First-principles data

According to SevenNet-l3i5 (machine-learned potential), ZrGa2Al in I-4m2 (remark: without LO-TO splitting) has a maximum zone-center phonon frequency (no LO-TO splitting) of 264 cm-1.

According to SevenNet-l3i5+D3(BJ) (machine-learned potential), RbBa2TaO5 in Immm, orthorhombic (remark: without LO-TO splitting) has a maximum zone-center phonon frequency (no LO-TO splitting) of 660 cm-1.

At the DFT (PBEsol) level, ScGe (scandium monogermanide) in Cmcm, orthorhombic (+1.6% equibiaxial strain in (001), other strain components zero) (remark: without LO-TO splitting) shows a maximum zone-center phonon frequency (no LO-TO splitting) of 257 cm-1.

According to MACE-MPA-0 (machine-learned potential), Y5Pb2O12 in C2/m, monoclinic (lattice parameters set to Y5Ge2O12 values) (remark: without LO-TO splitting) has a maximum zone-center phonon frequency (no LO-TO splitting) of 696 cm-1.

At the hybrid DFT (HSE06) level, IrCoNi2Si2 in P4mm, tetragonal (remark: without LO-TO splitting) shows a maximum zone-center phonon frequency (no LO-TO splitting) of 475 cm-1.

At the DFT (PBEsol) level, Sn3Ge8Si in P3m1, trigonal (remark: without LO-TO splitting) shows a maximum zone-center phonon frequency (no LO-TO splitting) of 363 cm-1.

According to DFT (r2SCAN), CdO in R3m (-2% uniaxial strain along [0001]) (remark: without LO-TO splitting) has a maximum zone-center phonon frequency (no LO-TO splitting) of 452 cm-1. In experiments on unstrained CdO (rocksalt, Fm-3m), the highest zone-centre phonon is 262 cm⁻¹ (infrared measurements).

According to MACE-MPA-0 (machine-learned potential), LiZrSe2 in P-3m1, trigonal (remark: without LO-TO splitting) has a maximum zone-center phonon frequency (no LO-TO splitting) of 304 cm-1.

At the DFT (PBEsol) level, Mg2SnGeO6 in R3, rhombohedral (remark: without LO-TO splitting) shows a maximum zone-center phonon frequency (no LO-TO splitting) of 648 cm-1.

At the DFT (r2SCAN) level, PbCd5Se6 in R3, rhombohedral (remark: without LO-TO splitting) shows a maximum zone-center phonon frequency (no LO-TO splitting) of 191 cm-1.

According to DFT (PBEsol), Ag4Zn2Si2Se3S5 in P1 (+1.5% uniaxial strain along [100]) (remark: without LO-TO splitting) has a maximum zone-center phonon frequency (no LO-TO splitting) of 494 cm-1.

At the HSE06+D3 level, SiCl3 in R-3, rhombohedral (remark: without LO-TO splitting) shows a maximum zone-center phonon frequency (no LO-TO splitting) of 621 cm-1.